Q: What does DFT (r2SCAN) give for orthorhombic BaZnGe (space group Cmcm)?
A: The cell parameter a is 4.423 angstrom, the b-axis lattice constant is 7.670 angstrom, the c-axis length is 9.772 angstrom, the crystal density is 5.517 g/cc, the average distance from each atom to its closest neighbor is 2.878 angstrom and the mean Ba–neighbor distance (12 nearest neighbors) is 3.535 angstrom.

Task: estimate the HSE06+D3 result for antimonselite (antimony selenide).
Answer: cell parameter a 12.06 angstrom, b-axis lattice constant 3.962 angstrom, c-axis length 11.55 angstrom, crystal density 5.782 g/cc, average distance from each atom to its closest neighbor 2.623 angstrom and d_min(Se–first shell) 2.582 angstrom
In experiments on it, a = 11.741, b = 3.962, c = 11.585 Å (orthorhombic, 40 K, Pnma setting, powder XRD, on the paper's own axes) and the density is 5.89 g/cm³ (orthorhombic, single crystal, 293 K).

Q: What does DFT (r2SCAN) give for tetragonal In4N2PAs (space group I-4)?
A: The cell parameter a is 5.529 angstrom, the c-axis length is 10.76 angstrom, the crystal density is 5.990 g/cc, the average distance from each atom to its closest neighbor is 2.291 angstrom, the d_min(In–first shell) is 2.193 angstrom and the longest In–X distance (X = first-shell neighbor) is 2.199 angstrom.

Task: estimate the DFT (r2SCAN) result for tetragonal Ba2MgS2I2 (space group I4/mmm).
Answer: cell parameter a 5.007 angstrom, c-axis length 17.91 angstrom, crystal density 4.562 g/cc and average distance from each atom to its closest neighbor 2.913 angstrom

Q: What does HSE06+D3 give for rhombohedral carbon dioxide (CO2) (space group R-3m) (P = 1.5 GPa)?
A: The cell parameter a is 5.144 angstrom, the crystal density is 1.824 g/cc, the average distance from each atom to its closest neighbor is 1.162 angstrom, the d_min(C–first shell) is 1.162 angstrom and the longest C–X distance (X = first-shell neighbor) is 1.162 angstrom.
Measurements on CO2 (dry ice, Pa-3) at ambient pressure find a density of 1560 kg/m³.

Task: estimate the rVV10 result for hexagonal LaHCl2 (space group P6_3/mmc).
Answer: cell parameter a 4.068 angstrom, c-axis length 12.69 angstrom, crystal density 3.850 g/cc and average distance from each atom to its closest neighbor 2.652 angstrom

Q: What does DFT (r2SCAN) give for Mg2Rh6C (space group Fm-3m)?
A: The cell parameter a is 7.860 angstrom, the crystal density is 9.275 g/cc and the average distance from each atom to its closest neighbor is 2.188 angstrom.

Task: estimate the DFT (r2SCAN) result for hexagonal molybdenum dinitride (MoN2) (space group P6_3/mmc) (P = 10 GPa).
Answer: cell parameter a 2.882 angstrom, c-axis length 7.688 angstrom, crystal density 7.446 g/cc, average distance from each atom to its closest neighbor 1.605 angstrom, d_min(Mo–first shell) 2.073 angstrom and longest Mo–X distance (X = first-shell neighbor) 2.073 angstrom